| Crystal | Space group | System | Functional | Remark | Result | experimental value |
|---|---|---|---|---|---|---|
| trigonal Hf1 Mo1 N4 Ti2 | P-3m1, trigonal | - | r²SCAN+SOC | - | average DOS within approximately ±0.4 eV of the Fermi level 0.446 states/eV per atom | - |
| hexagonal Mo3 Ru5 | P-6m2, hexagonal | point defect Fe<sub>Mo</sub> (site 2 of 2), 16.7% Fe | r2SCAN meta-GGA | - | lattice constant a 2.727 angstrom; c 17.34 angstrom; mean distance between the dopant and its 12 nearest neighbours 2.619 angstrom; change in average atomic volume -2.185 % | - |
| rhombohedral Cl1 H2 La1 | R-3m, rhombohedral | - | TASK | - | harmonic average of the effective mass of holes over crystal directions 0.537 m_0 | - |
| K2SrCd2O4 | C2/m | Rb substituting for K, 1 in 6 | DFT (PBEsol) | - | substitution energy E<sub>sub</sub> 0.1 eV | - |
| tetragonal Cd1 O1 | I4/mcm, tetragonal | (101) slab, 8.0 Å film | r²SCAN+rVV10 | - | electron affinity χ 4.6 eV | - |
| Al2 O7 Si2 | - | (010)-oriented film, about 12 Å thick (on the ordered crystal's own axes), with Sc for the outermost Al | HSE06 hybrid DFT | - | calculated lowest direct bandgap 5.537 eV | - |
| rhombohedral Co2 Ir1 Pt1 | R-3m, rhombohedral | (11-20) slab, 6.6 Å film | DFT (PBEsol) | - | average DOS within approximately ±0.2 eV of the Fermi level 1.409 states/eV per atom; spin polarisation in the vicinity of the Fermi level -28.46 %; maximum local spin moment 1.910 Bohr magnetons | - |
| trigonal Al2 As3 Ga1 | P3m1, trigonal | (11-20) slab, 8.0 Å film | MS2 | - | electron affinity χ 4.1 eV | - |
| Ti2FePt | P4/mmm | (110) surface, 6.0 Å film | HSE06 hybrid DFT | - | average DOS within approximately ±0.2 eV of the Fermi level 0.474 states/eV per atom | - |
| orthorhombic Bi2 F2 O1 S1 | Pmc2<sub>1</sub>, orthorhombic | - | r2SCAN meta-GGA | - | harmonic average of the effective mass of holes over crystal directions 1.536 m_0 | - |
| Fe2Co2Al | R-3m | (0001) surface, 12.4 Å film | DFT (PBEsol) | - | average DOS within approximately ±0.2 eV of the Fermi level 0.566 states/eV per atom; spin polarisation in the vicinity of the Fermi level -23.66 %; maximum local spin moment 2.772 Bohr magnetons; spin-orbit-induced magnetic anisotropy energy (positive for an easy axis) 0.020 meV/atom; magnetocrystalline anisotropy constant times film thickness, K·t (positive for an easy axis) 0.363 mJ/m²; orbital moment of the most magnetic element 0.053 Bohr magnetons | - |
| tetragonal Ir1 O2 | P4<sub>2</sub>/mnm, tetragonal | (100) slab, 4.5 Å film | r2SCAN meta-GGA | - | average DOS within approximately ±0.2 eV of the Fermi level 0.860 states/eV per atom | - |
| tetragonal P2 Si2 Ta1 V1 | P4mm, tetragonal | - | DFT (PBEsol) | - | V/N 14 A^3/atom | - |
| tetragonal Ge1 Ir2 La1 Si1 | I4mm, tetragonal | (100) slab, 8.3 Å film | PET-OMAD-S (machine-learned potential) | - | specific surface energy 1.7 J m-2 | - |
| triclinic F12 Ni1 Ta2 | P-1, triclinic | 2D form, 1 layer | r²SCAN+rVV10 | - | calculated band gap 3.5 eV | - |
| orthorhombic Ba1 I1 Te1 | Immm, orthorhombic | (010) slab, 13.0 Å film | HSE06 hybrid DFT | - | average nearest-neighbor distance ⟨d<sub>NN</sub>⟩ 3.228 angstrom; film thickness (nucleus to nucleus) 12.64 angstrom; minimum interatomic distance 2.766 angstrom | - |
| In4GaP4As | I-4m2 | - | vdW-DF2 | - | harmonic average of the effective mass of holes over crystal directions 0.071 m_0 | - |
| orthorhombic As2 Se3 | Pnma, orthorhombic | - | HSE06+D3 | - | calculated band gap 1.3 eV | As2 Se3 (amorphous): optical gap = 1.73 eV (300 K, bulk glass) |
| orthorhombic Cr2 Mg1 O4 | Cmcm, orthorhombic | point defect F<sub>O</sub> (next to 3 Cr and 2 Mg), 1 in 24 | HSE06 hybrid DFT | not the ground state; doubtful: the moment doesn't fit the electron count, so bands are partly filled on this k-mesh | calculated maximum gap around the Fermi energy 2.859 eV; calculated energy separation between the highest filled and lowest empty states 0.000 eV; total spin magnetic moment of the cell 35.98 Bohr magnetons; maximum local spin moment 2.954 Bohr magnetons | Cr2 Mg1 O4 (Fd-3m): band gap = 3.1 eV (nanostructure) |
| TiSnS3Se | Cm | sheet, 1 layer | HISS | - | calculated lowest direct bandgap 1.698 eV | - |
| tetragonal Hf1 O4 W1 | I4<sub>1</sub>md, tetragonal | (110) slab, 9.6 Å film | mBEEF | doubtful: it includes the strain energy of another functional's geometry | specific surface energy 1.1 J m-2 | - |
| cubic Au4 Ge1 Sb3 | Pm-3m, cubic | neutral point defect Sb<sub>Ge</sub>, 32-atom cell | LAK | - | average DOS within approximately ±0.4 eV of the Fermi level 0.434 states/eV per atom | - |
| Ga2B2P3Sb | P1 | Se substituting for P (site 2 of 6), 1 in 12 | DFT (PBEsol) | doubtful | substitution energy E<sub>sub</sub> 1.0 eV | - |
| orthorhombic Bi2 Ge1 Rh3 | Cmc2<sub>1</sub>, orthorhombic | - | rev-vdW-DF2 | doubtful: it includes the strain energy of another functional's geometry | formation enthalpy 0.0 eV/atom | - |